Simulation summary

## BAl2P2As (Imm2)
r²SCAN results
calculated smallest valence-to-conduction band gap at the same k-point: 1.720 eV

## NbP (niobium phosphide) (I4_1md), (110)-oriented surface, 5.9 Å thick layer
revPBE results
remark: doubtful: it includes the strain energy of another functional's geometry
specific surface energy: 2.00 J/m^2

## HfSi5N8 (I-4), neutral N vacancy (next to 3 Si), 28-atom cell
GGA-PBEsol results
mean radial shift ⟨Δr⟩ of the defect's first neighbours (negative if inward): -0.011 Å
largest displacement magnitude among host-lattice atoms: 0.187 Å

## δ-zinc chloride
GGA-PBEsol results
E_form: -1.16 eV/atom
observed: formation enthalpy -415.1 kJ/mol (at 298 K)

## Mn4SSe7 (R3)
GGA-PBE results
a-axis length: 8.239 Å
unit-cell parameter c: 10.23 Å

## SrHfZn4Sb4 (P2/m)
LAK results
remark: doubtful: it includes the strain energy of another functional's geometry
E_form: -0.16 eV/atom

## LaScTaNbO8 (Cm)
GGA-PBEsol results
remark: doubtful: the cell and its end members may not have kept one structure
excess enthalpy over a mechanical mixture of Cm LaScTa2O8 and Cm LaScNb2O8: 1.549 meV/atom

## CsSnBr3 (cesium tin bromide) (R-3m)
vdW-DF-C09 results
mean atomic volume: 37.5 A^3/atom